First-principles data

Crystal  Symmetry  Case  Method  Remark  Result  experiment
orthorhombic HgScAu  Cmcm, orthorhombic  -  LDA  doubtful: it includes the strain energy of another functional's geometry  enthalpy of formation -0.68 eV atom⁻¹  -
CsCuGeF6  P312  -  PBE0  -  theoretical smallest valence-to-conduction band gap at the same k-point 3.917 eV  -
tetragonal V2Au3  I4/mmm, tetragonal  -  r²SCAN-L  -  density of states within about 0.2 eV of the Fermi energy 1.027 states/eV per atom  -
orthorhombic BeMg2Te3  Cmc21, orthorhombic  -  PBEsol  -  bulk modulus B0 43 GPa  -
high-temperature trivanadium pentoxide  C2/c, monoclinic  at 2.5 GPa  r2SCAN  -  magnetic moment 0.62 μB/atom  -
tetragonal Y6Ir4AgAu  I4/mmm, tetragonal  -  PBEsol  -  bulk modulus B0 114 GPa  -
Pt2PdNi3  P3m1  -  EAM (force field)  -  lowest optical phonon frequency at Γ (imaginary shown as negative) 46.04 cm-1  -
tetragonal Hf8Cr  I4/mmm, tetragonal  -  WC  -  density of states within about 0.2 eV of the Fermi energy 1.533 states/eV per atom  -
monoclinic TiTa2Mo4  C2/m, monoclinic  -  PBEsol  -  volume per atom 16.0 Å3/atom  -
orthorhombic N2O (nitrous oxide)  Pnma, orthorhombic  +3.38% shear strain between [001] and [100]  r²SCAN+D3(BJ)  doubtful  hole effective mass mh* harmonically averaged over directions 3.297 m_0  -
tetragonal Cr2Al  I4/mcm, tetragonal  -  vdW-DF3-opt2  -  density of states within about 0.2 eV of the Fermi energy 1.118 states/eV per atom  -
trigonal K2Ta2Se3S  P3m1, trigonal  -  MS-B86bl  -  hole effective mass mh* harmonically averaged over directions 0.579 m_0  -
cubic Hf3TaC4  Pm-3m, cubic  -  TPSS  -  volume per atom 12.1 Å3/atom  -
Re5Ag3  Cmm2  -  r²SCAN+SOC  -  density of states within about 0.2 eV of the Fermi energy 0.736 states/eV per atom  -
cubic SiC2N4  Pn-3m, cubic  +3% biaxial strain in the (001) plane, other dimensions held  mBJ  -  CBM effective mass 1.31 m_0  -
triclinic CdAuF5  P-1, triclinic  -2.25% biaxial strain in the (001) plane  CAM-B3LYP  -  theoretical band gap Eg 7.53 eV  -
wurtzite HgTe  P63mc  -  HSE06  -  volume per atom 35.5 Å3/atom  HgTe (F-43m): volume = 33.85 Å³/atom (diffraction)
tetragonal Ta2AuNiCu2In2  P-4m2, tetragonal  -  SevenNet-l3i5 (machine-learned potential)  doubtful: it relaxed to a cell whose proportions differ from the given one's by over 8%  G_Hill 28.48 GPa; E_Hill 80.57 GPa; elastic tensor component C11 204.0 GPa; elastic tensor component C12 133.0 GPa; elastic tensor component C13 142.8 GPa; elastic tensor component C33 173.4 GPa  -
trigonal WPdTe3Se  P3m1, trigonal  -  PBEsol+DMFT  -  largest screened d-shell local moment in the paramagnetic phase 0.019 Bohr magnetons; max. d-shell μ_inst 0.895 Bohr magnetons; quasi-particle mass in units of the bare band mass 1.013  -
tetragonal NaBaAgGeS4  I-4, tetragonal  -  PET-OMat-S (machine-learned potential)  -  elastic tensor component C44 15.62 GPa; Poisson's ratio (Voigt–Reuss–Hill average) 0.384; aggregate compressional wave velocity VP 3.631 km/s; transverse sound velocity vt of the polycrystalline aggregate 1.578 km/s; Debye temperature from elastic wave velocities 181.3 K  -
tetragonal SnPd2Cu  P4/mmm, tetragonal  -  LDA  -  elastic tensor component C13 159.5 GPa; elastic tensor component C33 241.2 GPa; elastic tensor component C44 68.59 GPa; Poisson's ratio (Voigt–Reuss–Hill average) 0.359; aggregate compressional wave velocity VP 4.806 km/s; transverse sound velocity vt of the polycrystalline aggregate 2.252 km/s  -
orthorhombic Al4SiO4  Cmc21, orthorhombic  -  SevenNet-l3i5 (machine-learned potential)  -  bulk modulus B0 71 GPa  -
monoclinic Ir3AgCu4  Cm, monoclinic  +0.5% biaxial strain in the (001) plane  PBEsol  -  density of states within about 0.2 eV of the Fermi energy 1.053 states/eV per atom; ΔE vs. the undeformed cell 0.638 meV/atom; average in-plane stress (σxx + σyy)/2 (tensile > 0) 1.476 GPa  -
MnRh2S4  Fd-3m  -  GW (G0W0@HSE06)  -  theoretical band gap Eg 1.84 eV  -